Calculated properties

| Crystal | Space group | Case | Theory | Remark | Result | measured |
|---|---|---|---|---|---|---|
| hexagonal-diamond Ge | P6₃/mmc | -2.25% uniaxial strain along [11-20], other dimensions held | DFT (PBE) | without LO-TO splitting | highest zone-center phonon 289 cm-1 | unstrained Ge (4-layer polytype, P63/mmc): highest zone-centre phonon = 299 cm⁻¹ (powder, Raman) |
| NaGa3Al | P6/mmm | - | DFT (PBE) | - | volume 20 Å³/atom | - |
| ZrTiO4 | I-4m2 | - | DFT (PBE) | - | volume 13 Å³/atom | - |
| Ti₂SrBaO₆ | P4/mmm | -0.75% uniaxial strain along [001] | PET-OMAD-S (machine-learned potential) | - | energy relative to the unstrained cell 0.576 meV/atom; uniaxial stress, positive in tension -2.040 GPa | - |
| Mn₂BiTiO₆ | R3 | - | SevenNet-0 (machine-learned potential) | without LO-TO splitting | highest zone-center phonon 587 cm-1 | - |
| sphalerite (ZnS) | - | - | DFT (PBEsol) | - | static dielectric constant 9 | static permittivity = 8.3 (sphalerite, at 10^12 Hz) |
| BiSbSe₃ | R3m | - | PBE+D3(BJ) | - | formation energy -0.3 eV/atom | - |
| MoWO₄ | P6̄m2 | -2% biaxial strain in the (0001) plane | PBE+D3(BJ) | - | strain normal to the (0001) plane 0.682 % | - |